RuPd8 (space group I4/mmm) | PBEsol+SOC | net magnetization 0.42 μB/atom
C₈H₇BrO₂ (space group P1̄), (001)-plane biaxial strain: +1% | rVV10 | calculated energy gap 2.28 eV
NiAs-type aluminum arsenide (space group P6₃/mmc), uniaxial [0001] strain of +1% | PBEsol | volume per atom 18.1 Å^3/atom [expt.: unstrained AlAs (F-43m): volume = 22.67 Å³/atom (diffraction)]
NbHf₃C₂Si₂ (space group P6̄m2) | LDA (remark: doubtful: it includes the strain energy of another functional's geometry) | ΔH_f -0.83 eV atom⁻¹
V₃Mg₂O₈ (space group C2/m) | vdW-DF2 | net magnetization 0.08 μB/atom
NbAl₄C₅ (space group I4/m) | SevenNet-l3i5 (machine-learned potential) | lowest ω_opt(Γ) (< 0 if imaginary) 54.24 1/cm
Pt2CuAl (space group P2/m) | HSE06 | DOS near E_F (about ±0.2 eV) 0.322 states/eV per atom | mean Fermi velocity ⟨v_F⟩ 7.486 10⁵ m/s
lithium disulfide (space group F4̄3m) | BEEF-vdW | ΔH_f -0.44 eV atom⁻¹